- Ga₂InSb₃Te₉, free-standing 2D crystal: PET-MAD-S 1.6 (machine-learned potential) E_f -0.20 eV/atom
- NiRu₃ (Cmc2₁): MACE-MPA-0 (machine-learned potential) E_f 0.08 eV/atom
- C49 TiSi2 (Cmcm): r2SCAN (remark: doubtful: it includes the strain energy of another functional's geometry) E_f -0.54 eV/atom; vs lab value: TiSi2 (Fddd): formation enthalpy -170 kJ/mol, or -0.59 eV per atom (give or take 0.029, by high-temperature calorimetry)
- AlGe₂InMn₂ (P4mm): WC (remark: doubtful: it includes the strain energy of another functional's geometry) E_f -0.07 eV/atom